How well do first-principles methods describe C2H5ClCuO4 (P21/c)?

Volume: calculated: r²SCAN+rVV10 9.98 Å³/atom | lab: 10.40 Å³/atom (100 K, diffraction)